Calculated properties

| Compound | Symmetry | Case | Functional | Remark | Result | measured |
|---|---|---|---|---|---|---|
| BaMgO2 | P4/nmm | - | AM05 | - | calculated smallest direct gap 2.906 eV | - |
| BaAgPO4 | I-4 | - | r2SCAN meta-GGA | doubtful | hole mass (harmonic mean over directions) 6.596 m_e | - |
| Na3EuBi2S6 | C2/m | - | DFT (PBEsol) | - | density 4.927 g/cm³; mean distance to the nearest neighbour 2.825 Å; lattice constant a 6.969 Å; lattice constant b 12.07 Å; lattice constant c 7.052 Å; β of the conventional cell 109.2 ° | - |
| WTi2C3 | Cm | - | DFT (PBEsol) | - | electron-phonon coupling constant λ 0.857; electrons' mean free path at 300 K 1.528 nm | - |
| CaO | Pm-3m | - | HSEsol | - | calculated smallest direct gap 4.749 eV | CaO (Fm-3m): smallest direct gap = 7.08 eV (assigned to Γ though others put the least direct gap at X, at an unstated temperature) |
| TaCuNi | P6_3/mmc | - | DFT (PBEsol) | doubtful: the cell is unstable against strain in DFT | elastic constant C11 251.7 GPa; elastic constant C12 277.3 GPa; elastic constant C13 131.9 GPa; elastic constant C33 368.0 GPa; elastic constant C44 54.99 GPa | - |
| HfTiMoCo | P4mm | - | DFT (PBEsol) | - | density of states within about 0.2 eV of the Fermi level 0.953 states/eV per atom; mean Fermi velocity 2.898 10⁵ m/s; spin polarisation near the Fermi level -5.68 %; shear modulus (Hill average) 56.13 GPa; Young's modulus (Hill average) 152.2 GPa; elastic constant C11 244.9 GPa | - |
| La2PdPt | Amm2 | lattice fixed to that of La2PdCu | DFT (PBEsol) | - | electron-phonon coupling constant λ 0.393; electrons' mean free path at 300 K 6.727 nm | - |
| VPtGe | P2_1/m | - | PET-OMat-S (machine-learned potential) | - | lowest optical phonon at the zone centre (negative if imaginary) 89.98 cm⁻¹ | - |
| CdHgTe2 | Pmn21 | - | r2SCAN meta-GGA | - | density 6.669 g/cm³; mean distance to the nearest neighbour 2.840 Å; lattice constant a 4.648 Å; lattice constant b 9.285 Å; lattice constant c 6.557 Å; mean distance from the Te site to its 4 nearest neighbours 2.843 Å | - |
| CrAlF6 | R-3 | - | PBEsol+U | - | net magnetic moment 0.38 μB per atom | - |
| TiCrNiAl | F-43m | -1.2% uniaxial strain along [001] | WC | - | density of states within about 0.2 eV of the Fermi level 1.730 states/eV per atom; mean Fermi velocity 1.281 10⁵ m/s; spin polarisation near the Fermi level -64.82 %; largest spin moment on one atom 1.373 μB | - |
| alpha-cristobalite silicon dioxide | P4_12_12 | [001] axis strained uniaxially by +2% | PET-OMat-S (machine-learned potential) | - | volume 15.7 Å³ per atom | unstrained SiO2 (P41212): volume = 14.36 Å³/atom (301 K, diffraction) |
| LiLaPtSn | F-43m | - | rMS-RPBEl | - | formation energy -0.88 eV per atom | - |
| Pt5Au | P4/mmm | - | MACE-MPA-0 (machine-learned potential) | - | volume 16.1 Å³ per atom | - |
| Ag2Ga2STe3 | P3m1 | - | rVV10 | - | density 5.608 g/cm³; mean distance to the nearest neighbour 2.624 Å; lattice constant a 4.111 Å; lattice constant c 15.58 Å; mean distance from the Ag site to its 4 nearest neighbours 2.712 Å | - |